{"compound": "orthorhombic GeSeS", "space_group": "I2_12_12_1", "system": "temperature: 300, carriers: holes, doping: 19", "method": "r2SCAN meta-GGA", "AMSET-calculated p-type mobility at 300 K along the axis with the second-highest mobility [cm²/(V s)]": 15, "fraction of hole scattering due to polar phonons in the pure crystal at 300 K [%]": 95, "polar optical phonon scattering rate of holes in the pure crystal at 300 K [per ps]": 87.3, "AMSET carrier mobility at a p-type doping level of 10¹⁹ cm⁻³ and T = 300 K [cm²/(V s)]": 19, "AMSET-predicted p-type electrical conductivity at a carrier density of 10¹⁹ cm⁻³ and T = 300 K [S/cm]": 30, "maximum p-type power factor along the best axis at 300 K from AMSET [μW/(cm K²)]": 11.2}
{"compound": "monoclinic BaSn3S4", "space_group": "Pm", "method": "HSE06+D3", "calculated lowest direct bandgap [eV]": 1.16, "bandgap calculated with spin–orbit coupling (SOC) [eV]": 1.08, "ρ [g/cm3]": 5.16, "ΔE vs. competing phases [meV atom⁻¹]": 42}
{"compound": "tetragonal Ba4In2Te2Se5", "space_group": "P4/mbm", "system": "substitutional copper on the indium site", "method": "the study of a defect (r2SCAN+rVV10, against HSE06's band edges)", "defect formation energy E_f (E_F at midgap, most favorable chemical potentials) [eV]": 0.40}
{"compound": "eta-carbide Mo4Co2C", "method": "r2SCAN meta-GGA", "K_0 [GPa]": 285}
{"compound": "YCo3", "space_group": "Cmcm", "system": "(001) surface", "method": "r2SCAN meta-GGA", "WF [eV]": 2.77}
{"compound": "triclinic Na6ZnZr3Si2O8(PO4)4", "space_group": "P1", "method": "G0W0@r2SCAN", "calculated smallest vertical QP gap minus fundamental QP gap (G₀W₀ without e–h interaction) [eV]": 0.03}
{"compound": "tetragonal U2Re3Si5", "space_group": "P4/mnc", "method": "r2SCAN meta-GGA", "highest magnetic moment on any atom [μB]": 2.03, "saturation magnetization [T]": 0.00, "abs((N_↑ − N_↓)/(N_↑ + N_↓)) at E_F [%]": 0.00, "energy by which FM order is favored over the best competing order [meV per magnetic atom]": -10}
{"compound": "zinc-blende GaAs", "space_group": "F-43m", "system": "(110) surface", "method": "RPBE", "remark": "on (110), next to As and Ga", "RPBE energy barrier for dissociative chemisorption of H2(g) [eV]": 1.11, "RPBE energy of the H2 dissociation transition state relative to the gas-phase molecule and clean surface [eV]": 1.11, "dissociative chemisorption energy of H2 with fragments on neighbouring sites at the RPBE level [eV]": 0.17}
{"compound": "monoclinic Ag2SnSe3", "space_group": "Cc", "system": "temperature: 300, doping: 19", "method": "a constant relaxation time in r2SCAN with spin-orbit coupling", "Seebeck coefficient at 300 K and an electron concentration of 10¹⁹ cm⁻³ in the constant relaxation time approximation [uV/K]": -115, "S (p = 10¹⁹ cm⁻³, T = 300 K, constant τ) [uV/K]": 436}
{"compound": "orthorhombic Sr3Mg2In9(121) slab", "space_group": "Immm", "method": "r2SCAN meta-GGA", "surface energy per unit area [J/m²]": 0.67}
{"compound": "orthorhombic YGa", "space_group": "Cmcm", "method": "DFT (PBEsol)", "mean atomic volume [Å³/atom]": 23.2, "measured": "volume = 23.79 Å³/atom (diffraction)"}
{"compound": "scheelite-type yttrium orthovanadate", "system": "neutral vacant yttrium site, Y-rich", "method": "r2SCAN meta-GGA", "formation energy [eV]": 15.05}
{"compound": "gamma-TeO2", "space_group": "P212121", "system": "(011) surface", "method": "band alignment (HSE06, as a correction to r2SCAN)", "remark": "about 0.6 eV more on a face of like energy", "ΔE_c vs cubic SiC (HSE06) [eV]": 1.71}
{"compound": "tetragonal KMgSb", "space_group": "P4/nmm", "method": "r2SCAN+rVV10", "magnetic moment per atom [μB per atom]": 0.00}
{"compound": "LaPd2Sb2", "space_group": "P4/nmm", "system": "(112) surface", "method": "r2SCAN meta-GGA", "surface energy per unit area [J/m²]": 0.74}
{"compound": "rhombohedral K3Ag3As2", "space_group": "R-3m", "method": "r2SCAN+rVV10", "K_0 [GPa]": 29}
{"compound": "Pt7Ge", "space_group": "Fm-3m", "method": "DFT (PBEsol)", "ρ [g/cm3]": 19.86, "ΔE vs. competing phases [meV atom⁻¹]": 19, "total DOS at the Fermi energy [per eV per atom]": 1.16}
{"compound": "Y3Ni7Ge4", "space_group": "Immm", "method": "r2SCAN meta-GGA", "weighted surface energy of the Wulff shape [J/m²]": 1.437, "Wulff area ratio A_{hkl}/A_total for the dominant form [%]": 22, "flatness of the equilibrium crystal shape": 1.06, "crystal elongation from the Wulff construction": 1.16, "Wadell sphericity of the Wulff polyhedron": 0.94, "energy of formation for a particle 5 nanometres in size [eV per atom]": -0.383}
{"compound": "Sc10Ga3Te3", "space_group": "P-62m", "method": "r2SCAN meta-GGA", "highest magnetic moment on any atom [μB]": 0.19, "saturation magnetization [T]": 0.00, "abs((N_↑ − N_↓)/(N_↑ + N_↓)) at E_F [%]": 0.00, "energy by which FM order is favored over the best competing order [meV per magnetic atom]": -5}
{"compound": "double perovskite strontium yttrium tantalate", "method": "r2SCAN meta-GGA", "magnetic moment per atom [μB per atom]": 0.00}
{"compound": "trigonal Cs4(TeO4)(SeO4)", "space_group": "P3m1", "system": "no spin", "method": "HSE06 hybrid DFT", "mean atomic volume [Å³/atom]": 24.3}
{"compound": "orthorhombic silicon monotelluride", "space_group": "Pnma", "method": "r2SCAN+D4", "K_0 [GPa]": 21}
{"compound": "orthorhombic CaPbTi2O6", "space_group": "Amm2", "method": "r2SCAN+U", "mean atomic volume [Å³/atom]": 12.8}
{"compound": "trigonal Zr3AsTe3", "space_group": "P3m1", "method": "r2SCAN+rVV10", "magnetic moment per atom [μB per atom]": 0.00}
{"compound": "PbTiTeO6", "space_group": "P312", "method": "HSE06 hybrid DFT", "calculated band gap [eV]": 2.79}
{"compound": "TlNi8B15O32", "space_group": "P1", "method": "r2SCAN+U", "mean atomic volume [Å³/atom]": 8.0}
{"compound": "Ag2HgSnTe3S", "space_group": "Cm", "method": "G0W0@r2SCAN (with r2SCAN's spin-orbit coupling added)", "calculated minimum direct band gap (G0W0+SOC) [eV]": 0.31, "calculated E_g,dir − E_g (G0W0+SOC) [eV]": 0.03}
{"compound": "AgInAl4Se8", "space_group": "F-43m", "method": "r2SCAN meta-GGA", "calculated lowest direct bandgap [eV]": 0.39}
{"compound": "tetragonal AgMg2AlSe4", "space_group": "I-42m", "method": "r2SCAN+rVV10", "K_0 [GPa]": 55}
{"compound": "monoclinic PdV2O6", "space_group": "C2/c", "method": "r2SCAN+U+rVV10", "mean atomic volume [Å³/atom]": 13.6}
{"compound": "calcite-type gallium borate", "system": "copper in an interstitial position", "method": "the study of a defect (r2SCAN, against HSE06's band edges)", "defect formation energy E_f (E_F at midgap, most favorable chemical potentials) [eV]": 4.37, "Cu_i formation energy (E_F at midgap, elemental Cu reference) [eV]": 4.37}
{"compound": "orthorhombic CsMoN2(102) slab", "space_group": "Pbcm", "method": "r2SCAN meta-GGA", "surface energy per unit area [J/m²]": 0.59}